Calculated properties

Formula  Space group  System  Method  Remark  Result  experimental value
Sr2TiSnO6  Fm-3m  1 + 1 superlattice  r2SCAN meta-GGA  -  calculated band-gap energy 3.49 eV  -
HfCl4  P2/c  -  PET-OMAD-S+D3(BJ) (machine-learned potential)  -  ΔEf -1.93 eV atom⁻¹  formation enthalpy = -237 kcal/mol (298 K)
La2SbF2Br  P4mm  -  PBE0  -  calculated band-gap energy 1.30 eV  -
chalcopyrite ZnGeP2  I-42d  -  DFT (PBEsol)  -  mean atomic volume 19.6 Å³/atom  volume = 20.05 Å³/atom (diffraction)
CuAgTi2  P4mm  -  DFT (PBE)  -  ΔEf -0.08 eV atom⁻¹  -
WS2  -  free-standing 2D crystal  PBE+D3(BJ)  -  ΔEf -0.86 eV atom⁻¹  -
FeMgS2O8  C2/m  SL with (m, n) = (1, 1)  TPSS  -  maximum site-projected spin moment 3.621 μ_B  -
WTe2  -  free-standing 2D crystal  PET-OMat-S (machine-learned potential)  doubtful: it includes the strain energy of another functional's geometry  ΔEf -0.08 eV atom⁻¹  -
IrAlMo6  P-4m2  SL with (m, n) = (2, 2)  DFT (PBE)  -  electronic density of states near the Fermi level (within about 0.4 eV) 0.847 states/eV per atom  -
YbRbSSe  R3m  -  DFT (PBEsol)  -  electronic density of states near the Fermi level (within about 0.4 eV) 1.387 states/eV per atom  -
Mo2TaTi  C2/m  -  LDA+SOC  doubtful: it includes the strain energy of another functional's geometry  ΔEf -0.07 eV atom⁻¹  -
ordered CdTe0.5Se0.5  P63mc  -  PET-OMat-S (machine-learned potential)  -  ΔEf -0.53 eV atom⁻¹  -
LaPd2Sb2  P4/nmm  -  optB88-vdW  -  electronic density of states near the Fermi level (within about 0.4 eV) 0.411 states/eV per atom  -
ordered Hf0.5Zr0.5S0.5Se0.5Te  P3m1  SL with (m, n) = (2, 2)  DFT-LDA  -  electronic density of states near the Fermi level (within about 0.4 eV) 0.259 states/eV per atom  -
WSe2  -  sheet  HSE06 hybrid DFT  doubtful: the step to a band edge, which was taken from another method's bands, may not hold here  ionization energy 5.52 eV  -
La2Y2SbBi3  P4/mmm  1 + 1 superlattice  rVV10  doubtful: it includes the strain energy of another functional's geometry  ΔEf -0.99 eV atom⁻¹  -
WSiC2  I-42d  -  DFT-LDA  -  calculated band-gap energy 0.00 eV  -
SnTiSrBaO6  P4/mmm  SL with (m, n) = (2, 2)  DFT (PBEsol)  -  D_calc 6.245 g cm⁻³; average nearest-neighbor distance 2.144 Å; length of lattice vector a 4.023 Å; unit-cell parameter c 16.02 Å; mean bond length at the Ba site for 12-fold coordination 2.864 Å; mean bond length at the Sr site for 12-fold coordination 2.818 Å  -
SnGeSi6  P3m1  2 + 2 superlattice  WC  -  mean atomic volume 22.3 Å³/atom  -
BiSbSeTe2  -  free-standing 2D crystal, parallel-stacked bilayer, Te on top of Se  HSE03  doubtful  conduction band minimum below the vacuum level 4.43 eV  -
BiSbSe2Te  -  free-standing 2D crystal  revPBE+D3(BJ)  -  conduction band minimum below the vacuum level 4.43 eV  -
MnCoAs2P2  P2  2 + 2 superlattice  DFT (PBEsol)  -  mean bond length at the As site for 4-fold coordination 2.355 Å; mean bond length at the P site for 4-fold coordination 2.286 Å  -
TaPr2SbTe2  P-4m2  SL with (m, n) = (1, 1)  DFT (PBEsol)  -  magnetization M 0.91 μB/atom  -
Nb2Zr2TaHfN6  P3m1  SL with (m, n) = (1, 1)  DFT (PBEsol)  doubtful: it includes the strain energy of another functional's geometry  ΔEf -1.65 eV atom⁻¹  -